Computed values

1. CdS in P4_2/mnm, -2.4% [110] uniaxial strain: DFT (PBEsol) V/N 25.8 Å3/atom [observed: unstrained CdS (F-43m): volume 24.81 Å³/atom (diffraction)]
2. MgSnZn2O4 in Pmm2: r²SCAN+rVV10 formation energy per atom -1.80 eV per atom
3. ScCu2Sn3 in P6/mmm, fixed ScCu2Al3 cell: DFT-LDA density of states within about 0.2 eV of the Fermi energy 0.462 states/eV per atom
4. CsHO in Cmc21, -1.5% biaxial strain in the (001) plane: r2SCAN meta-GGA total (electronic + ionic) dielectric constant 11.3